Calculated properties

Al1 Cd1 (#166)
functional: GGA-PBEsol
average volume per atom: 18.8 Å³ per atom

Mo1 S2 Se2 W1 (#8)
functional: PBE+D3(BJ)
remark: without LO-TO splitting
highest-frequency Γ mode without LO–TO splitting: 404 cm^-1

Hg1 Mg1 S2 (#156), under uniaxial strain of -2% in the [0001] direction
functional: GGA-PBE
elastic strain energy: 2.021 meV/atom
uniaxial stress (+ tensile, − compressive): -1.262 GPa

Al1 As1 P1 Tl1 (#25)
functional: r²SCAN
polycrystalline transverse sound velocity: 2.475 km s⁻¹
Debye temperature from elastic constants: 280.8 K

hcp rhenium
functional: r²SCAN
min. optical phonon freq. at Γ (imag. as negative): 21.25 cm^-1

InGaNAs (P3m1)
functional: PET-OMat-S (machine-learned potential)
min. optical phonon freq. at Γ (imag. as negative): 63.99 cm^-1

MnTiO3 (Imma)
functional: r²SCAN
remark: not the ground state
highest spin magnetic moment among all atomic sites: 4.041 μ_B
experiment: MnTiO3 (R-3): ordered moment 4.529 μB (for Mn, 5 K, neutron powder diffraction)

CaTi4S8 (R-3m), -1% uniaxial strain along [11-20]
functional: GGA-PBE
a: 6.851 angstrom
c-axis lattice parameter: 20.46 angstrom
density ρ: 2.941 g/cc
average nearest-neighbour interatomic distance: 2.458 angstrom
shortest Ca nearest-neighbour distance: 2.793 angstrom
maximum distance from Ca to its first-shell neighbors: 2.795 angstrom

CaAgAs (P-62m), +1.6% biaxial strain in the (0001) plane
functional: PBE+D3(BJ)
remark: without LO-TO splitting
highest-frequency Γ mode without LO–TO splitting: 236 cm^-1

3R-copper(I) aluminate, biaxially strained by -1.6% in the (0001) plane
functional: GGA-PBEsol
calculated band gap Eg: 1.94 eV

C1 N4 Nb4 Ti1 (#160)
functional: GGA-PBEsol
remark: doubtful: it includes the strain energy of another functional's geometry
enthalpy of formation: -1.26 eV atom⁻¹

WMoO6 (P4mm), +0.75% biaxial strain in the (001) plane
functional: PET-MAD-S 1.6 (machine-learned potential)
remark: without LO-TO splitting
highest-frequency Γ mode without LO–TO splitting: 968 cm^-1

L10 CoPt (#123), under an applied pressure of 1.5 GPa
functional: r²SCAN
magnetization M: 1.21 μ_B/atom
experiment: CoPt (P4/mmm) at ambient pressure: net moment 1.2 μB/atom

WC-type MoN (P-6m2), +0.8% biaxial strain in the (0001) plane
functional: r²SCAN
remark: without LO-TO splitting
highest-frequency Γ mode without LO–TO splitting: 498 cm^-1

Ge1 O4 Zr1 (#14)
functional: MACE-MPA-0 (machine-learned potential)
modulus of rigidity (Hill average): 94.74 GPa
Young's modulus (Voigt–Reuss–Hill average): 242.6 GPa
ΔE (vs. P-4m2 phase): -143.3 meV/atom

Nb2O5 (Pmmn)
functional: GGA-PBE
average volume per atom: 14.3 Å³ per atom
experiment: Nb2O5 (C2/c): volume 11.91 Å³/atom (diffraction)

Al1 Li3 (#139)
functional: GGA-PBE
enthalpy of formation: -0.09 eV atom⁻¹

In4 S1 Se3 (#156)
functional: r2SCAN+rVV10
second-order elastic constant C13: 12.48 GPa
second-order elastic constant C33: 35.12 GPa
second-order elastic constant C44: 9.25 GPa

rocksalt titanium mononitride (#225)
functional: GGA-PBEsol
electronic density of states at the Fermi level N(EF): 0.407 states/eV per atom
average vF: 7.346 10⁵ m/s

tetragonal potassium niobium oxide, biaxially strained by -2.4% in the (001) plane
functional: PBE+D3(BJ)
remark: doubtful: it relaxed to a cell whose proportions differ from the given one's by over 8%
min. optical phonon freq. at Γ (imag. as negative): 136.0 cm^-1
relative permittivity εr (electronic contribution, averaged over directions): 5.078
long-wavelength refractive index n∞ averaged over polarisation directions: 2.253
refractive index difference ne − no: -0.314
experiment: unstrained KNbO3 (Amm2): electronic permittivity 4.69, refractive index 2.33 (at 633 nm); unstrained KNbO3 (orthorhombic, Amm2): size of the birefringence 0.1323 (single crystal, at 1064 nm)

K6 Mn1 Se4 (#186), spin polarisation off
functional: GGA-PBEsol
average volume per atom: 31.4 Å³ per atom
experiment: K6 Mn1 Se4 (P63mc): volume 32.69 Å³/atom (diffraction)

cubic gallium(III) antimonide
functional: HSE
calculated minimum direct band gap: 0.724 eV
experiment: band gap 0.68 eV (zinc-blende, direct)

SnO2 (stannic oxide) (#137)
functional: LDA
remark: doubtful: it includes the strain energy of another functional's geometry
enthalpy of formation: -1.84 eV atom⁻¹
experiment: SnO2 (tetragonal, P42/mnm): formation enthalpy -580.7 kJ/mol (298 K)

Ge1 Hf2 Si4 Ti1 (#6)
functional: r²SCAN
DOS near EF (about ±0.2 eV): 0.413 states/eV per atom

ZrTa (Cmmm)
functional: GGA-PBEsol
DOS near EF (about ±0.2 eV): 1.651 states/eV per atom
average vF: 4.249 10⁵ m/s
modulus of rigidity (Hill average): 33.47 GPa
Young's modulus (Voigt–Reuss–Hill average): 93.10 GPa
Poisson's ratio (Hill): 0.391
longitudinal sound speed in the polycrystalline material: 4.006 km s⁻¹

Mo1 O8 Ru1 Ti1 W1 (#6)
functional: AM05
magnetization M: 0.00 μ_B/atom

Al2 La1 O6 Sc1 (#44)
functional: MACE-MPA-0 (machine-learned potential)
enthalpy of formation: -3.37 eV atom⁻¹

MoSTe (R3m), +1.2% biaxial strain in the (0001) plane
functional: PBE+D3(BJ)
remark: without LO-TO splitting
highest-frequency Γ mode without LO–TO splitting: 405 cm^-1

antiperovskite Sc3InN
functional: GGA-PBEsol
DOS near EF (about ±0.2 eV): 0.460 states/eV per atom
modulus of rigidity (Hill average): 88.97 GPa
Young's modulus (Voigt–Reuss–Hill average): 212.2 GPa
second-order elastic constant C11: 234.3 GPa
second-order elastic constant C12: 55.45 GPa
second-order elastic constant C44: 88.66 GPa

Mo1 N2 Ta1 (#156)
functional: r²SCAN
average volume per atom: 10.4 Å³ per atom

Sc2GeSiO7 (Cm), -1.6% biaxial strain in the (001) plane
functional: LDA
remark: doubtful: it includes the strain energy of another functional's geometry
elastic strain energy: 0.154 meV/atom

Ga1 In1 Pt1 (#216)
functional: GGA-PBEsol
remark: without LO-TO splitting
highest-frequency Γ mode without LO–TO splitting: 162 cm^-1